KNaV2O6 (C2/c): theory against experiment

Volume
- calculated, r2SCAN+rVV10: 14.48 Å³/atom
- calculated, PBE: 15.8 Å³/atom
- calculated, r2SCAN+U: 14.86 Å³/atom
- calculated, r2SCAN: 14.85 Å³/atom
- lab: 15.07 Å³/atom (296 K, diffraction)